Simulation summary

| formula | symmetry | theory | remark | volume [Å³ per atom] | lab value |
|---|---|---|---|---|---|
| Sr$_2$SbVO$_6$ | Fm$\bar{3}$m, no. 225 | PET-OMat-S (machine-learned potential) | - | 13.0 | - |
| Mg$_6$As$_2$PBr$_3$ | R32, no. 155 | PET-OMAD-S (machine-learned potential) | - | 25.2 | - |
| MgV$_2$O$_6$ (magnesium vanadium oxide) | C2/m, no. 12 | r2SCAN | - | 11.2 | volume 11.28 Å³/atom (diffraction) |
| In2AlGaO6 | Cm | PBEsol | - | 12.3 | - |
| Na$_4$CuPdF$_8$ (sodium copper palladium fluoride) | P$\bar{1}$, no. 2 | vdW-DF-C09 | - | 12.6 | - |
| Ge2BiSbTe5 | Cm | PBEsol | - | 30.7 | - |
| InAl$_2$NP$_2$ | P3m1, no. 156 | MACE-MPA-0+D3(BJ) (machine-learned potential) | - | 18.3 | - |
| TaMoS4 | Cm | PBE+D3(BJ) | - | 17.8 | - |
| Ga$_4$Al$_3$InP$_8$ (gallium aluminum indium phosphide) | Pm, no. 6 | GFN1-xTB (tight binding) | - | 22.4 | - |
| Sn$_4$S$_3$O$_5$ | P1, no. 1 | MACE-MPA-0+D3(BJ) (machine-learned potential) | - | 15.5 | - |
| NbWTi2O8 | Immm | PBEsol | - | 10.9 | - |
| SnSi$_2$Ge$_3$ | P3m1, no. 156 | PET-OMAD-S (machine-learned potential) | - | 23.6 | - |
| ScAlO$_3$ perovskite | Pnma, no. 62 | PBE | - | 9.6 | volume 9.30 Å³/atom (diffraction) |
| Rh-Au-Pb compound RhAuPb$_4$ | I422, no. 97 | PBEsol | - | 23.3 | - |
| MgCN2 | C2/m | PBEsol | - | 10.8 | - |
| PtSeS | P21/c | PBEsol | - | 21.6 | - |
| ScTa2NbRe2 | Cm | r2SCAN | - | 18.0 | - |
| ordered Mg$_{0.75}$Zn$_{0.25}$O | Pm, no. 6 | PBEsol | - | 11.9 | - |
| wurtzite InN | - | PBE+D3(BJ) | - | 16.0 | volume 15.39 Å³/atom (diffraction) |
| ZnSc$_2$S$_4$ (zinc scandium sulfide) | Fd$\bar{3}$m, no. 227 | PBEsol | - | 20.1 | - |
| Co-Ag compound CoAg | R$\bar{3}$m, no. 166 | EAM (force field) | - | 14.3 | - |
| TiPdSi$_2$ (titanium palladium silicide) | P2$_1$/m, no. 11 | PBE | - | 15.2 | - |
| MgCd$_5$SSe$_2$Te$_3$ | Cm, no. 8 | PET-OMAD-S (machine-learned potential) | - | 30.2 | - |
| L12 Pd$_3$Au | - | SevenNet-l3i5 (machine-learned potential) | - | 16.1 | - |
| wurtzite ZnO | P63mc | PET-OMat-S (machine-learned potential) | - | 12.4 | volume 11.90 Å³/atom (298 K, diffraction) |
| CdSb (cadmium antimonide) | Pbca, no. 61 | vdW-DF-cx | - | 29.1 | volume 28.46 Å³/atom (diffraction) |
| TiSnGe4O12 | C2 | SevenNet-l3i5 (machine-learned potential) | - | 13.7 | - |
| AlGe$_2$TaO$_8$ | I$\bar{4}$m2, no. 119 | LDA | - | 10.3 | - |
| B$_2$NAs | P3m1, no. 156 | GFN1-xTB (tight binding) | - | 9.8 | - |
| InGa$_2$P$_3$ (indium gallium phosphide) | Cm, no. 8 | GFN1-xTB (tight binding) | - | 23.4 | - |
| Cd3CoS4 | Amm2 | PET-OMat-S (machine-learned potential) | - | 24.0 | - |
| Al-Cu compound Al$_2$Cu | Immm, no. 71 | EAM (force field) | doubtful: it relaxed to a cell whose proportions differ from the given one's by over 8% | 13.7 | Al2Cu (I4/mcm): volume 14.96 Å³/atom (diffraction) |